Calculated properties

orthorhombic Hf2TiSi4SbSe [Amm2, #38] by DFT-r2SCAN -> shear modulus μ 90 GPa, Young's modulus (Y) 216 GPa
orthorhombic TlNb3O8 [Cmm2, #35] by DFT-r2SCAN -> density ρ 6.30 g/cm³, energy relative to competing phases 28 meV/atom, atomisation energy per atom 6.32 eV per atom
rhombohedral Ba3Tm4O9 [R32, #155] by DFT-HSE06 -> atomic volume 16 Å³ per atom [observed: Ba3Tm4O9 (R3): volume = 16.51 Å³/atom (diffraction)]
Ba2LaCeTi2N6 [P21] by DFT-HSE06 -> theoretical lowest direct bandgap 2.01 eV, theoretical SOC-corrected band gap 1.95 eV
trigonal ScSe2 [P-3m1, #164], (11-22) face by r2SCAN+D4 -> E_vac − EF 5.5 eV
orthorhombic ZnSc2Se4 [Pnma, #62], (101) face, slab: large by the study of adsorption in HSE06 (starting from r2SCAN's structures) -> CO adsorption energy (HSE06) -0.45 eV
rhombohedral LiMg10O9(OH)F2 [R-3m, #166] by r2SCAN+rVV10 (remark: or more) -> effective electron mass mn* in the direction of largest mass 50 m_e, mh* along the heaviest direction 50 m_e
tetragonal NaTi4W18Bi4 [P4/mmm, #123] by DFT-r2SCAN -> atomic volume 19 Å³ per atom
monoclinic ordered Cs0.5K0.5InF3 [P21/m, #11] by DFT-HSE06 -> theoretical lowest direct bandgap 4.41 eV, theoretical SOC-corrected band gap 4.37 eV
NaAlS2 [R-3m] by r2SCAN+rVV10 -> magnetization M 0.0 μB/atom
monoclinic Lu4Mn4B13C3 [Pm, #6], (10-1) face by DFT-r2SCAN -> γ_surf 2.6 J/m2
SrAl2Te4 [I422] by DFT-HSE06 -> theoretical electronic band gap 2.2 eV
Sc4GeSi2Te [Cmcm] by r2SCAN+rVV10 -> shear modulus μ 54 GPa, Young's modulus (Y) 132 GPa
tetragonal ordered PbZr0.5Ti0.5O3 [I4mm, #107] by DFT-r2SCAN -> formation energy per atom -2.6 eV per atom
tetragonal Rb11Al10Si10 [I4/m, #87] by r2SCAN+rVV10 -> theoretical electronic band gap 0.0 eV
orthorhombic ordered W0.5Mo0.5S2 [Amm2, #38] by DFT-HSE06 -> theoretical lowest direct bandgap 1.47 eV, theoretical SOC-corrected band gap 1.45 eV [observed: W0.5Mo0.5S2 (alloy, 2H, P63/mmc): smallest direct gap = 1.94 eV (80 K, reflectance spectroscopy); W0.5Mo0.5S2 (alloy, P63/mmc): band gap = 1.4 eV (photoluminescence at ambient conditions)]